Within GGA-PBEsol, tetragonal Ba2Pt3AgSn4 (space group P-4m2, No. 115) is found to have a V/N of 24.0 Å³ per atom.
Within HSE, Hf2PdSi2 (space group C2/m) is found to have a V/N of 16.6 Å³ per atom.
Within HSE12, orthorhombic Rh2GeAs (space group Pmc2_1, No. 26) is found to have a V/N of 15.0 Å³ per atom.
Within PET-OMat-S (machine-learned potential), Pt6GaGe (space group I-42m) (-1.6% biaxial strain in the (001) plane) is found to have a V/N of 15.3 Å³ per atom.
triclinic Au4TeSeS6 (space group P1, No. 1) was studied in GGA-PBEsol, where its V/N equals 22.8 Å³ per atom.
rhombohedral LiSc4Ir2 (space group R-3m, No. 166) was studied in GGA-PBEsol, where its V/N equals 18.6 Å³ per atom.
YHfFe2CGe2 (space group Cm) (at 2.5 GPa) was studied in PET-OMat-S (machine-learned potential), where its V/N equals 14.8 Å³ per atom.
Within GGA-PBEsol, triclinic V2WSiGe5 (space group P1, No. 1) is found to have a V/N of 14.2 Å³ per atom.
tetragonal Mg4ZnSeTe4 (space group I-4m2, No. 119) was studied in vdW-DF2, where its V/N equals 33.4 Å³ per atom.
Within r²SCAN, hexagonal NaYbSe2 (space group P6_3/mmc, No. 194) is found to have a V/N of 25.0 Å³ per atom. As measured, NaYbSe2 (R-3m) has a volume of 24.67 Å³/atom (298 K, diffraction).
Within r2SCAN+rVV10, CoAu2CuSn4 (space group P3m1) is found to have a V/N of 19.7 Å³ per atom.
Within HSE, SrCaMoO5 (space group P1) is found to have a V/N of 16.3 Å³ per atom.
cubic Mo7Co (space group Im-3m, No. 229) was studied in r²SCAN, where its V/N equals 15.2 Å³ per atom.
Within PET-OMAD-S (machine-learned potential), rhombohedral Cd3Zn2STe4 (space group R3m, No. 160) is found to have a V/N of 29.8 Å³ per atom.
Within rVV10, CdI2-type tin(IV) selenide is found to have a V/N of 27.0 Å³ per atom. When it is measured, the volume is 25.74 Å³/atom (diffraction).
Within DFT-LDA, tetragonal Sr5Ag (space group P4/mmm, No. 123) (under biaxial strain of -1% in the (100) plane) is found to have a V/N of 38.8 Å³ per atom.
Mg3P2 (space group C2/m) was studied in mBEEF, where its V/N equals 19.7 Å³ per atom. As measured, Mg3P2 (Pn-3m) has a volume of 20.75 Å³/atom (diffraction).
cubic Sc3SnO (space group Pm-3m, No. 221) was studied in DFT-LDA, where its V/N equals 16.5 Å³ per atom.
cubic Ba2GaVO6 (space group Fm-3m, No. 225) was studied in SCAN, where its V/N equals 12.3 Å³ per atom.
Within GGA-PBEsol, CdHgZn6Te8 (space group Cm) (-1.5% uniaxial strain along [010]) is found to have a V/N of 29.3 Å³ per atom.
tetragonal V2CrTi (space group P4/mmm, No. 123) was studied in HSE, where its V/N equals 13.3 Å³ per atom.
CdZnSe2 (space group Amm2) was studied in SevenNet-0 (machine-learned potential), where its V/N equals 23.3 Å³ per atom.
tetragonal PbCl2F (space group I4/mmm, No. 139) was studied in GGA-PBEsol, where its V/N equals 32.0 Å³ per atom.
monoclinic SnBr2I2 (space group C2/c, No. 15) (at p = 2 GPa) was studied in r2SCAN+D3(BJ), where its V/N equals 35.2 Å³ per atom.
orthorhombic Mn2Co3NiAu2N (space group Fmm2, No. 42) (under biaxial strain of -1.5% in the (001) plane) was studied in GGA-PBEsol, where its V/N equals 11.4 Å³ per atom.
Within GGA-PBEsol, cubic Gd3SnC (space group Pm-3m, No. 221) is found to have a V/N of 23.2 Å³ per atom.
rhombohedral LaYScAlO6 (space group R3, No. 146) (under biaxial strain of -0.8% in the (0001) plane) was studied in GGA-PBEsol, where its V/N equals 11.5 Å³ per atom.
orthorhombic MoAg2 (space group Immm, No. 71) was studied in r²SCAN, where its V/N equals 16.6 Å³ per atom.
Within SevenNet-l3i5 (machine-learned potential), orthorhombic Ti2Ru7 (space group Fmmm, No. 69) is found to have a V/N of 15.0 Å³ per atom.
Within vdW-DF-cx, cubic CrRu3 (space group Pm-3m, No. 221) is found to have a V/N of 13.1 Å³ per atom.
Within HSE, tetragonal CeRuAsO (space group P4/nmm, No. 129) (remark: doubtful) is found to have a V/N of 17.6 Å³ per atom.
Within GGA-PBEsol, rhombohedral ordered ZnS0.5Se0.5 (space group R3m, No. 160) is found to have a V/N of 20.7 Å³ per atom.